{"formula": "KO3RbSn2", "sg": "R-3m", "case": "(0001) plane strained biaxially by -0.8%", "xc": "LDA", "remark": "without LO-TO splitting", "highest-frequency Γ mode without LO–TO splitting [cm^-1]": 732}
{"formula": "Hf3S8Zr", "sg": "P-4m2", "xc": "SevenNet-0 (machine-learned potential)", "lowest Γ-point phonon frequency excluding acoustic modes (imaginary reported as negative) [cm^-1]": 16.86}
{"formula": "Ni3Sn4", "sg": "C2/m", "case": "-0.5% biaxial strain in the (001) plane", "xc": "PET-OMAD-S (machine-learned potential)", "volume [Å³ per atom]": 17.4, "experiment": "unstrained Ni3Sn4 (C2/m): volume = 17.86 Å³/atom (diffraction)"}
{"formula": "Ce2RuInO6", "sg": "P4/mmm", "xc": "PBEsol", "remark": "doubtful", "calculated density [g/cc]": 7.701, "nearest-neighbor distance averaged over all atoms [Å]": 2.135, "lattice parameter along the a axis [Å]": 5.680, "cell length c [Å]": 3.957, "average distance from the In site to its 6 nearest neighbors [Å]": 2.034}
{"formula": "HfN6Ti4Zr", "sg": "C2/m", "case": "+0.8% uniaxial strain parallel to [001]", "xc": "SevenNet-0 (machine-learned potential)", "energy relative to the unstrained structure [meV per atom]": 0.495, "stress along the uniaxial loading direction (positive for tension) [GPa]": 1.892}
{"formula": "Pb2ZrTiO6", "sg": "P4mm", "case": "+0.8% biaxial strain in the (001) plane", "xc": "PBEsol", "lattice parameter along the a axis [Å]": 4.022, "cell length c [Å]": 8.331, "calculated density [g/cc]": 8.003, "nearest-neighbor distance averaged over all atoms [Å]": 2.070, "shortest Pb nearest-neighbour distance [Å]": 2.501, "maximum first-shell Pb–neighbour separation r_max [Å]": 2.544}
{"formula": "O4SiTi", "sg": "I41md", "case": "at a pressure of 3 GPa", "xc": "PBE", "lattice parameter along the a axis [Å]": 6.212, "cell length c [Å]": 5.741, "calculated density [g/cc]": 4.197, "nearest-neighbor distance averaged over all atoms [Å]": 1.798, "shortest O nearest-neighbour distance [Å]": 1.749, "maximum first-shell O–neighbour separation r_max [Å]": 1.977}
{"formula": "Pt3In3Sn2", "sg": "Pm", "xc": "PBEsol", "average first-shell bond length around the In site [Å]": 3.134}